Compound  Symmetry  Case  Theory  Remark  Result  lab value
ZrWMo2N4  P2/m  +1.5% uniaxial strain along [010]  DFT-PBEsol  -  volume 10.4 Å³ per atom  -
ordered W₀.₅Mo₀.₅O₂  Cmmm, #65  -  DFT-PBE  -  volume 11.2 Å³ per atom  -
ordered Sn₀.₁₂₅Ge₀.₈₇₅Se  Cm, #8  -  DFT-r2SCAN  -  calculated band gap 0.86 eV  -
GeSi2N4  Pm  +1.2% biaxial strain in the (100) plane  DFT-PBE  -  lattice constant a 7.772 Å; lattice constant b 3.021 Å; lattice constant c 7.907 Å; density 3.829 g/cm³; mean distance to the nearest neighbour 1.769 Å; shortest distance from N to its first shell of neighbours 1.734 Å  -
ordered Ag₂Sb₀.₅As₀.₅  P4mm, #99  -  PBE+D3(BJ)  -  density of states within about 0.2 eV of the Fermi level 0.419 states/eV per atom  -
SbBr3  C2/m  -  PET-MAD-S 1.6+D3(BJ) (machine-learned potential)  -  lowest optical phonon at the zone centre (negative if imaginary) -40.78 cm⁻¹  -
BaMnO3  P63mc  -0.75% biaxial strain in the (0001) plane  DFT-PBEsol  -  strain normal to the (0001) plane 0.039 %  -
body-centered cubic elemental tantalum  -  at 2 gigapascals  DFT-r2SCAN  -  density of states within about 0.2 eV of the Fermi level 1.250 states/eV per atom; mean Fermi velocity 6.202 10⁵ m/s  -
CdSnO₂  P4mm, #99  -  HSE06@PBE  -  calculated smallest direct gap 1.446 eV  -
Ni4N  P-43m  +2% biaxial strain in the (001) plane  DFT-PBEsol  -  density of states within about 0.2 eV of the Fermi level 0.881 states/eV per atom; energy relative to the unstrained cell 0.173 meV/atom; mean in-plane stress, positive in tension 0.162 GPa  -
Ta₄C  Pm-3m, #221  -  MACE-MPA-0 (machine-learned potential)  without LO-TO splitting  highest zone-center phonon 538 cm⁻¹  -
Mg3Sc  P63/mmc  -  DFT-PBE  doubtful  density of states within about 0.2 eV of the Fermi level 0.785 states/eV per atom  -
In₇P₂As₅  R3m, #160  -  PET-OMat-S (machine-learned potential)  -  shear modulus (Hill average) 27.30 GPa; Young's modulus (Hill average) 69.42 GPa; elastic constant C11 92.48 GPa; elastic constant C12 31.96 GPa; elastic constant C13 26.73 GPa; elastic constant C33 100.1 GPa  -
TbH₂ (terbium dihydride)  Fm-3m, #225  -2.25% biaxial strain parallel to (111), zero out-of-plane strain  DFT-PBEsol  not the ground state  magnetic moment 1.97 μB per atom  -
ordered Si₀.₇₅Ge₀.₂₅O₂  R-3, #148  (0001)-plane biaxial strain: +3%  DFT-PBEsol  -  hole mass (harmonic mean over directions) 1.326 m_e; energy relative to the unstrained cell 18.77 meV/atom; mean in-plane stress, positive in tension 11.86 GPa  -
cubic KSF  -  under uniaxial strain of +1.6% in the [001] direction  BLYP  -  calculated band gap 7.22 eV  unstrained K2SiF6 (Fm-3m): optical gap 9.6 eV (powder, 7.3 K, exciton peak in synchrotron VUV luminescence excitation spectrum)
Li₂GeS₃ (lithium metathiogermanate)  Cc, #9  -  SevenNet-0 (machine-learned potential)  -  shear modulus (Hill average) 12.12 GPa; Young's modulus (Hill average) 31.60 GPa; Poisson's ratio (Hill average) 0.304; longitudinal speed of sound in a polycrystal 4.226 km/s; transverse speed of sound in a polycrystal 2.244 km/s; elastic Debye temperature 270.6 K  -
SrAl₄  I4/mmm, #139  +1.6% biaxial strain parallel to (100), zero out-of-plane strain  DFT-r2SCAN  -  density of states within about 0.2 eV of the Fermi level 0.239 states/eV per atom; energy relative to the unstrained cell 4.727 meV/atom; mean in-plane stress, positive in tension 2.118 GPa  -
AgVAs₂O₇  P-1, #2  -  PBE+U  -  magnetic moment 0.18 μB per atom  -
Ba3HfZr2O9  Cmmm  on the lattice of Pb3HfZr2O9  HSE06@PBE  -  calculated smallest direct gap 5.371 eV  -
h-BN  P63/mmc  -1% biaxial strain in the (0001) plane  GW (G₀W₀@PBE)  -  calculated smallest direct gap 5.253 eV  BN (hexagonal layered, P63/mmc): smallest direct gap 6.36 eV (film, 300 K, photocurrent excitation spectroscopy)
Zn₄GeSiO₈  P3m1, #156  -  DFT-PBEsol  -  electron effective mass 0.28 electron masses  -
Cs4HgP2  R-3m  -  DFT-PBEsol  -  density 4.369 g/cm³; mean distance to the nearest neighbour 3.051 Å; lattice constant a 6.113 Å; lattice constant c 27.98 Å; mean distance from the Cs site to its first shell of neighbours 3.905 Å  -
Ga₄SbAs₂P  P-42m, #111  (001)-plane biaxial strain: +2%  GFN1-xTB (tight binding)  -  volume 25.3 Å³ per atom  -
WS₃ (tungsten(VI) sulfide)  Pm-3m, #221  (001)-plane biaxial strain: +1.5%  DFT-PBEsol  -  volume 25.6 Å³ per atom  -
NaCl-type gadolinium monobismuthide  -  -  DFT (LDA)  doubtful  density of states within about 0.2 eV of the Fermi level 0.157 states/eV per atom; spin polarisation near the Fermi level 14.39 %  -
Sc3InGa2N6  P3m1  -  DFT-PBEsol  -  formation energy -1.02 eV per atom  -
MgGe3O7  C2  -  rigid-ion Morse (force field)  -  volume 11.3 Å³ per atom  -
K₂MoCl₆ (potassium hexachloromolybdate(IV))  Fm-3m, #225  -  DFT (LDA)  -  magnetic moment 0.22 μB per atom  -
Co₃Ta₂Si₄  P-3m1, #164  -  DFT-PBEsol  -  formation energy -0.39 eV per atom  -
GeS₂ (germanium disulphide)  Pa-3, #205  -  DFT (LDA)  -  volume 17.2 Å³ per atom  GeS2 (I-42d): volume 22.88 Å³/atom (diffraction)
Cs2HfI6  Fm-3m  +3% biaxial strain in the (110) plane, other dimensions held  DFT-PBEsol  without LO-TO splitting  highest zone-center phonon 151 cm⁻¹  -